1. Ge₂Bi₂Te₅ (space group No. 8): PBEsol (remark: doubtful: the gap is so narrow that the bands may be inverted) average electron effective mass 0.15 m_e
2. rock-salt CaSe (space group No. 225): PET-MAD-S 1.6 (machine-learned potential) mean atomic volume 26.2 A^3/atom
3. AuCuSn₂ (space group No. 164), (112̄0) facet, film thickness 6.5 Å: PBE average nearest-neighbor distance 2.687 Å, vertical distance between the film's topmost and bottommost nuclei 4.314 Å, minimum atomic pair distance r_min 2.638 Å
4. Hf2SnGeO8 (space group Pm): SCAN calculated VBM–CBM gap 3.40 eV
5. FeSb (space group No. 194), (101̄0) facet, film thickness 3.4 Å: PBEsol workfunction 4.62 eV
6. YSc₃AlN₅ (space group No. 160), C_N (site 1 of 5), 1-in-15 replacement: PBE (remark: doubtful: the moment doesn't fit the electron count, so bands are partly filled on this k-mesh) total spin magnetic moment of the cell 0.688 μ_B, maximum site-projected spin moment 0.255 μ_B
7. CuIn₂PS₂ (space group No. 119), As_S, 10% As-doped: PBEsol lattice parameter a 4.023 Å, c-axis lattice parameter 16.66 Å, mean dopant–neighbour distance over the 4 closest atoms 2.475 Å, change in average atomic volume 0.820 %
8. ordered Cd₀.₅Zn₀.₅S (space group No. 160), (112̄0) facet, film thickness 4.0 Å: WC electron affinity 3.52 eV
9. ordered CdSe₀.₇₅S₀.₂₅ (space group No. 221), In_Cd (next to 6 Se), 25% In-doped: LDA (VWN) electronic density of states near the Fermi level (within about 0.4 eV) 0.134 states/eV per atom
10. ordered Rb₀.₅K₀.₅AsF₆ (space group No. 2), Si_As, 1-in-4 replacement: r2SCAN total spin magnetic moment of the cell 1 μ_B, maximum site-projected spin moment 0.157 μ_B
11. hcp Ni (space group No. 194), (0001) facet, film thickness 10.2 Å: PBE (remark: doubtful) net magnetic moment μ 0.61 μ_B/atom
12. NiZnSn₂ (space group No. 164): PET-OMat-S (machine-learned potential) shear modulus (VRH average) 30.99 GPa, polycrystalline Young's modulus (Hill) 81.64 GPa, c11 113.1 GPa, c12 57.96 GPa, c13 47.72 GPa, c33 137.9 GPa
13. NbWMo₂ (space group No. 65), (010) facet, film thickness 9.0 Å: PBEsol average nearest-neighbor distance 2.684 Å, vertical distance between the film's topmost and bottommost nuclei 6.799 Å, minimum atomic pair distance r_min 2.648 Å
14. LiCoAs (space group No. 129), (001) facet, film thickness 6.1 Å: PET-OMat-S (machine-learned potential) surface formation energy 0.28 J/m²
15. ordered Ta₀.₅Nb₀.₅P (space group No. 25), (010) facet, film thickness 5.0 Å: PBEsol electronic density of states near the Fermi level (within about 0.2 eV) 0.807 states/eV per atom
16. orthorhombic MnP, (001) facet, film thickness 5.8 Å: MS2 workfunction 5.13 eV
17. ordered In₀.₅Ga₀.₅Se (space group No. 123), (110) facet, film thickness 11.3 Å: PBE (remark: doubtful: it includes the strain energy of another functional's geometry) surface formation energy 0.11 J/m²
18. Hf3N2 (space group R3m), (11-20) surface, 6.4 Å film: PBE workfunction 3.57 eV
19. tungstenite (WS₂) (space group No. 194), 2D sheet, 3L: LDA electron affinity 4.35 eV [experiment: WS2 (R3m): electron affinity = 3.62 eV (film, 1 layer, inverse photoemission with UPS)]
20. TiNbC (space group P3m1), (11-20) surface, 7.6 Å film: r2SCAN electronic density of states near the Fermi level (within about 0.2 eV) 0.718 states/eV per atom
21. sillimanite (Al₂SiO₅), P_O (next to 1 Si), 1-in-20 replacement: HSE06 calculated largest energy gap near the Fermi level 2.339 eV, calculated E_gap (HOMO-LUMO) 1.814 eV, total spin magnetic moment of the cell 1 μ_B, maximum site-projected spin moment 0.379 μ_B [experiment: undoped Al2SiO5 (Pnma): band gap = 9.1 eV (single crystal, XPS valence edge plus core-level electron energy loss onset)]
22. Pb₂SnSe₂Te (space group No. 44), (010) facet, film thickness 6.2 Å: HSE06@PBE calculated VBM–CBM gap 1.23 eV
23. ordered AlP₀.₂As₀.₈ (space group No. 160), P_As (q = 0) (site 3 of 4), 40-site supercell, all Δμ = 0 relative to the elemental phases: PBEsol formation energy -0.27 eV
24. CsInI2 (space group P-3m1): PBE bulk modulus B 11 GPa
25. Be₅O₄S (space group No. 160), Se_S, 1-in-4 replacement: vdW-DF2 calculated largest energy gap near the Fermi level 0.662 eV, calculated E_gap (HOMO-LUMO) 0.662 eV
26. dhcp Al (space group No. 194): PBE electronic density of states near the Fermi level (within about 0.2 eV) 0.395 states/eV per atom, mean Fermi speed 12.98 10⁵ m/s
27. rutile ZnF₂ (space group No. 136): r2SCAN lattice parameter a 4.703 Å, c-axis lattice parameter 3.127 Å [experiment: a = 4.703, c = 3.133 Å (tetragonal)]
28. In3PSb2 (space group P3m1), Ge substituting for Sb (site 2 of 2), 25% Ge: PBEsol electronic density of states near the Fermi level (within about 0.4 eV) 0.217 states/eV per atom
29. MgAg₂Al (space group No. 225), (110) facet, film thickness 4.6 Å: PET-MAD-S 1.6 (machine-learned potential) surface formation energy 0.87 J/m²
30. ordered Ge₀.₅SiSn₀.₅C (space group No. 156), (112̄0) facet, film thickness 5.2 Å: PBE electron affinity 4.34 eV
31. ordered AlP₀.₅As₀.₅ (space group No. 8), V_As (q = 0), -3.6% equibiaxial strain in (112̄0) ∥ cubic {110}, supercell size: 36 atoms: LDA calculated largest energy gap near the Fermi level 0.609 eV, calculated E_gap (HOMO-LUMO) 0.000 eV
32. InAl4P2As3 (space group R3m): PET-MAD-S 1.6 (machine-learned potential) (remark: without LO-TO splitting) highest phonon wavenumber at q = 0 (without LO–TO splitting) 442 cm^-1